First-principles data

With r²SCAN, we obtain for BaTeF₆ (Pm) a formation energy per atom of -2.96 eV atom⁻¹.
With r²SCAN, we obtain for Pt₂W (Immm) a formation energy per atom of -0.35 eV atom⁻¹.
With r²SCAN, we obtain for CuCaAs (P6₃/mmc) a total magnetic moment per atom of 0.00 μB per atom.
Calculations on scheelite WSrO₄ (I4₁/a) with r²SCAN (remark: without LO-TO splitting) yield a highest optical phonon frequency at Γ of 933 cm-1. In the lab, it shows a highest zone-centre phonon of 921 cm⁻¹ (room-temperature Raman scattering).
With r²SCAN, we obtain for ZnAl3HfN5 (P3m1) a cell volume per atom of 11.1 A^3/atom.
With r²SCAN, for the best-conducting or the mean polarisation, we obtain for Y₂TlO₂ (I4/mmm) a lowest plasmon resonance energy (max-conductivity or avg. polarization) of 2.31 eV.
Calculations on Tc₂Zr (P6₃/mmc) with r²SCAN, from the Fermi surface yield a ⟨ħω_p⟩ of 3.89 eV.
Calculations on Pb₂RbF₅ (Immm) with HSE06 yield a formation energy per atom of -2.45 eV atom⁻¹.